r²SCAN run on AlRuTi4N2 (space group P-6m2) finished: length of lattice vector a = 2.954 angstrom, lattice constant c = 13.34 angstrom, mass density = 5.724 g/cm^3, nearest-neighbor distance averaged over all atoms = 2.243 angstrom
r²SCAN run on CuLi4NBrCl (space group Imm2) finished: length of lattice vector a = 3.648 angstrom, unit cell dimension b = 6.119 angstrom, lattice constant c = 11.74 angstrom, mass density = 2.795 g/cm^3, nearest-neighbor distance averaged over all atoms = 2.097 angstrom, shortest Li–neighbor distance in the first coordination shell = 1.975 angstrom
r²SCAN run on In2PAs (space group I-42d) finished: length of lattice vector a = 6.007 angstrom, lattice constant c = 12.01 angstrom, mass density = 5.144 g/cm^3, nearest-neighbor distance averaged over all atoms = 2.583 angstrom
PBEsol run on Cd2SrK2S4 (space group C2/m) finished: length of lattice vector a = 15.88 angstrom, unit cell dimension b = 4.171 angstrom, lattice constant c = 7.729 angstrom, mass density = 3.585 g/cm^3, nearest-neighbor distance averaged over all atoms = 2.724 angstrom, β angle of the conventional unit cell = 110.1 deg
r²SCAN run on Al3Ga2In2As7 (space group R3m) finished: length of lattice vector a = 4.098 angstrom, lattice constant c = 70.42 angstrom, mass density = 4.741 g/cm^3, nearest-neighbor distance averaged over all atoms = 2.476 angstrom
PBEsol run on SiSn (space group P3m1) finished: length of lattice vector a = 4.198 angstrom, lattice constant c = 10.54 angstrom, mass density = 4.548 g/cm^3, nearest-neighbor distance averaged over all atoms = 2.554 angstrom, shortest Si–neighbor distance in the first coordination shell = 2.502 angstrom, maximum first-shell Si–neighbour separation r_max = 2.609 angstrom
r²SCAN run on NbTaN2 (space group P-62m) finished: length of lattice vector a = 5.100 angstrom, lattice constant c = 5.762 angstrom, mass density = 11.59 g/cm^3, nearest-neighbor distance averaged over all atoms = 2.227 angstrom
r²SCAN run on trirutile-type Bi2MgO6, +0.5% biaxial strain in the (001) plane finished: length of lattice vector a = 4.867 angstrom, lattice constant c = 9.728 angstrom, mass density = 7.758 g/cm^3, nearest-neighbor distance averaged over all atoms = 2.091 angstrom, shortest O–neighbor distance in the first coordination shell = 2.087 angstrom, maximum first-shell O–neighbour separation r_max = 2.115 angstrom [measured: unstrained Bi2MgO6 (trirutile, P42/mnm): a = 4.826, c = 9.719 Å (X-ray diffraction)]
r²SCAN run on AlIn2ScN4 (space group Amm2) finished: length of lattice vector a = 3.399 angstrom, unit cell dimension b = 6.882 angstrom, lattice constant c = 9.522 angstrom, mass density = 5.332 g/cm^3, nearest-neighbor distance averaged over all atoms = 2.008 angstrom, shortest Sc–neighbor distance in the first coordination shell = 2.051 angstrom
r²SCAN+rVV10 run on Pb2SrO2I2 (space group C2/m), +2% biaxial strain in the (001) plane finished: length of lattice vector a = 13.68 angstrom, unit cell dimension b = 4.184 angstrom, lattice constant c = 8.712 angstrom, mass density = 6.497 g/cm^3, nearest-neighbor distance averaged over all atoms = 2.557 angstrom, shortest I–neighbor distance in the first coordination shell = 3.247 angstrom
r²SCAN run on beta-Ga2Se3 (space group Cc) finished: length of lattice vector a = 6.723 angstrom, unit cell dimension b = 11.81 angstrom, lattice constant c = 6.693 angstrom, mass density = 4.964 g/cm^3, nearest-neighbor distance averaged over all atoms = 2.385 angstrom, β angle of the conventional unit cell = 108.6 deg [measured: a = 6.66 Å (diffraction structure determination, on the paper's own axes)]
r²SCAN run on AlNi2AgO4 (space group I-42m) finished: length of lattice vector a = 4.884 angstrom, lattice constant c = 7.798 angstrom, mass density = 5.647 g/cm^3, nearest-neighbor distance averaged over all atoms = 1.886 angstrom, shortest Ag–neighbor distance in the first coordination shell = 2.333 angstrom, maximum first-shell Ag–neighbour separation r_max = 2.333 angstrom
r²SCAN run on CuBaO2 (space group Cmmm) finished: length of lattice vector a = 5.608 angstrom, unit cell dimension b = 5.611 angstrom, lattice constant c = 3.831 angstrom, mass density = 6.416 g/cm^3, nearest-neighbor distance averaged over all atoms = 2.177 angstrom, mean nearest-neighbour (NN) distance of barium for a coordination number of 8 = 2.757 angstrom
PBEsol run on InNdO (space group P4/nmm) finished: length of lattice vector a = 3.984 angstrom, lattice constant c = 8.162 angstrom, mass density = 7.050 g/cm^3, nearest-neighbor distance averaged over all atoms = 2.557 angstrom, mean nearest-neighbour (NN) distance of neodymium for a coordination number of 4 = 2.282 angstrom
HSE06 run on trirutile-type Ta2MgO6, -1.6% uniaxial strain along [110] finished: length of lattice vector a = 4.683 angstrom, lattice constant c = 9.234 angstrom, mass density = 7.908 g/cm^3, nearest-neighbor distance averaged over all atoms = 1.984 angstrom, shortest Mg–neighbor distance in the first coordination shell = 2.036 angstrom, maximum first-shell Mg–neighbour separation r_max = 2.120 angstrom [measured: unstrained Ta2MgO6 (trirutile, P42/mnm): a = 4.713, c = 9.187 Å]
PBEsol run on Cd2I3Cl3 (space group C2), +3% biaxial strain in the (001) plane (remark: doubtful) finished: length of lattice vector a = 12.99 angstrom, unit cell dimension b = 6.675 angstrom, lattice constant c = 10.23 angstrom, strain along the (001) plane normal = -2.319 %
HSE06 run on PtCa2O4 (space group Pbam) finished: length of lattice vector a = 5.719 angstrom, unit cell dimension b = 9.544 angstrom, lattice constant c = 3.205 angstrom, mass density = 6.441 g/cm^3, nearest-neighbor distance averaged over all atoms = 2.108 angstrom
r²SCAN run on SnCu6Ge (space group P-6m2) finished: length of lattice vector a = 5.389 angstrom, lattice constant c = 4.213 angstrom, mass density = 8.972 g/cm^3, nearest-neighbor distance averaged over all atoms = 2.584 angstrom
r²SCAN run on AlInMgO4 (space group R3m), +3% uniaxial strain along [0001] finished: length of lattice vector a = 3.253 angstrom, lattice constant c = 25.86 angstrom, mass density = 4.838 g/cm^3, nearest-neighbor distance averaged over all atoms = 1.957 angstrom, shortest Al–neighbor distance in the first coordination shell = 1.878 angstrom, maximum first-shell Al–neighbour separation r_max = 1.892 angstrom
HSE06 run on AlGa2InAs4 (space group Pmm2) finished: length of lattice vector a = 4.085 angstrom, unit cell dimension b = 4.089 angstrom, lattice constant c = 11.61 angstrom, mass density = 4.974 g/cm^3, nearest-neighbor distance averaged over all atoms = 2.488 angstrom, shortest In–neighbor distance in the first coordination shell = 2.608 angstrom
r²SCAN run on PbTe2 (space group I4/mcm) finished: length of lattice vector a = 7.051 angstrom, lattice constant c = 8.160 angstrom, mass density = 7.570 g/cm^3, nearest-neighbor distance averaged over all atoms = 2.988 angstrom, mean nearest-neighbour (NN) distance of lead for a coordination number of 8 = 3.405 angstrom
HSE06 run on ZnHg2Cd2S5 (space group I-4m2), -1.5% biaxial strain in the (001) plane finished: length of lattice vector a = 4.032 angstrom, lattice constant c = 29.80 angstrom, mass density = 5.839 g/cm^3, nearest-neighbor distance averaged over all atoms = 2.489 angstrom, shortest S–neighbor distance in the first coordination shell = 2.377 angstrom, maximum first-shell S–neighbour separation r_max = 2.550 angstrom
r²SCAN run on stishovite (SiO2) (space group P42/mnm) finished: length of lattice vector a = 4.185 angstrom, lattice constant c = 2.669 angstrom, mass density = 4.269 g/cm^3, nearest-neighbor distance averaged over all atoms = 1.760 angstrom [measured: a = 4.176, c = 2.664 Å (polycrystal, X-ray diffraction), density = 4.29 g/cm³ (stishovite (rutile structure), 298 K)]
r²SCAN run on perovskite TaKO3, -1% uniaxial strain along [111] finished: length of lattice vector a = 3.984 angstrom, mass density = 7.037 g/cm^3, nearest-neighbor distance averaged over all atoms = 2.155 angstrom, shortest Ta–neighbor distance in the first coordination shell = 1.992 angstrom, maximum first-shell Ta–neighbour separation r_max = 1.992 angstrom, mean lateral strain ε_lat = 0.282 % [measured: unstrained TaKO3 (Pm-3m): a = 3.989 Å (single crystal); unstrained TaKO3 (cubic perovskite, Pm-3m): density = 7.022 g/cm³ (calculated from crystal structure)]
r²SCAN run on orthorhombic SnS (space group Pnma), +2.4% biaxial strain in the (010) plane finished: length of lattice vector a = 11.62 angstrom, unit cell dimension b = 3.907 angstrom, lattice constant c = 4.664 angstrom, mass density = 4.730 g/cm^3, nearest-neighbor distance averaged over all atoms = 2.632 angstrom, shortest S–neighbor distance in the first coordination shell = 2.632 angstrom [measured: SnS (Pnma): a = 11.188, b = 3.977, c = 4.318 Å (295 K, powder XRD, on the paper's own axes); unstrained SnS (orthorhombic, Pnma): density = 5.2 g/cm³]
r²SCAN run on PbSn2SSe2 (space group P-3m1) finished: length of lattice vector a = 4.244 angstrom, lattice constant c = 10.39 angstrom, mass density = 6.499 g/cm^3, nearest-neighbor distance averaged over all atoms = 2.978 angstrom
r²SCAN run on Al2Sc6CN (space group Fm-3m), -1.2% uniaxial strain along [111] finished: length of lattice vector a = 8.881 angstrom, mass density = 3.317 g/cm^3, nearest-neighbor distance averaged over all atoms = 2.396 angstrom, shortest Sc–neighbor distance in the first coordination shell = 2.212 angstrom, maximum first-shell Sc–neighbour separation r_max = 2.228 angstrom, mean lateral strain ε_lat = 0.217 %
r²SCAN run on BiAlMg2O6 (space group R3) finished: length of lattice vector a = 5.160 angstrom, lattice constant c = 13.78 angstrom, mass density = 5.968 g/cm^3, nearest-neighbor distance averaged over all atoms = 1.969 angstrom
r²SCAN run on Mg3Zn2 (space group Immm) finished: length of lattice vector a = 4.456 angstrom, unit cell dimension b = 5.445 angstrom, lattice constant c = 7.864 angstrom, mass density = 3.545 g/cm^3, nearest-neighbor distance averaged over all atoms = 2.653 angstrom, mean nearest-neighbour (NN) distance of zinc for a coordination number of 10 = 2.834 angstrom
r²SCAN run on AlGaTi4N2 (space group P-6m2) finished: length of lattice vector a = 2.987 angstrom, lattice constant c = 13.44 angstrom, mass density = 5.057 g/cm^3, nearest-neighbor distance averaged over all atoms = 2.256 angstrom
r²SCAN run on Al4GaN5 (space group I4/m), +0.5% uniaxial strain along [001] finished: length of lattice vector a = 6.437 angstrom, lattice constant c = 4.093 angstrom, mass density = 4.850 g/cm^3, nearest-neighbor distance averaged over all atoms = 2.009 angstrom, shortest N–neighbor distance in the first coordination shell = 2.000 angstrom, maximum first-shell N–neighbour separation r_max = 2.078 angstrom
r²SCAN run on Bi3Zn4Ba2P (space group C222), +3% biaxial strain in the (001) plane finished: length of lattice vector a = 7.377 angstrom, unit cell dimension b = 10.82 angstrom, lattice constant c = 6.830 angstrom, mass density = 7.273 g/cm^3, nearest-neighbor distance averaged over all atoms = 2.873 angstrom, shortest P–neighbor distance in the first coordination shell = 2.629 angstrom